DFT results

[rSCAN] SrB2S4 (Cccm, no. 66): computed Eg^dir = 2.745 eV
[r2SCAN] ZrCrSb (Pnma), +0.8% uniaxial strain along [010]: max. atomic spin moment ms = 3.448 μB, E(ε) − E(0) = 0.451 meV/atom, uniaxial stress (+ tensile, − compressive) = 0.915 GPa
[r2SCAN] silicon(IV) oxide (I4/m, no. 87): volume = 9.4 Å^3/atom; vs experiment: SiO2 (P3221): volume = 13.03 Å³/atom (diffraction)
[TM] Fe4Ga3Ge (P4/mmm): total magnetic moment per atom = 0.19 Bohr magnetons per atom
[PBEsol] CuZr (Pm-3m), +1.5% uniaxial strain along [111]: a-axis lattice constant = 3.232 angstrom, ρ = 7.614 g cm⁻³, mean NN distance = 2.786 angstrom, minimum first-shell coordination distance d_min of Cu = 2.786 angstrom, longest Cu bond length in the first coordination shell = 2.836 angstrom, ⟨ε⊥⟩ = -0.510 %; vs experiment: unstrained CuZr (CsCl type, Pm-3m): a = 3.262 Å; unstrained CuZr (amorphous, metallic glass): density = 7.33 g/cm³
[r2SCAN] LiLa2TaO6 (P21/c), at 6 GPa: conduction-band effective mass = 1.95 mₑ
[BEEF-vdW] Ag3TlZrS4 (P-43m, no. 215): computed Eg^dir = 2.552 eV
[r2SCAN] hexagonal uranous-uranic oxide, started as P-62m: E_f = -3.43 eV/atom; vs experiment: U3O8 (alpha): formation enthalpy = -3574.8 kJ/mol (298 K)
[HSE06] EuZnBi (P63/mmc): density of electronic states g(E) within roughly 0.2 eV on either side of the Fermi level = 0.336 states/eV per atom, spin polarization near the Fermi level = 2.92 %, max. atomic spin moment ms = 6.763 μB
[r²SCAN+rVV10] Rh2Pt2Ni3Al7 (P4/mmm, no. 123): volume = 12.9 Å^3/atom
[r²SCAN+D3(BJ)-ATM] C7H13Cl2N (P2_12_12_1, no. 19), at 0.5 GPa: computed band-gap energy = 5.42 eV
[r2SCAN] Fe3Ni5 (R-3m, no. 166), +0.8% biaxial strain in the (0001) plane: volume = 11.1 Å^3/atom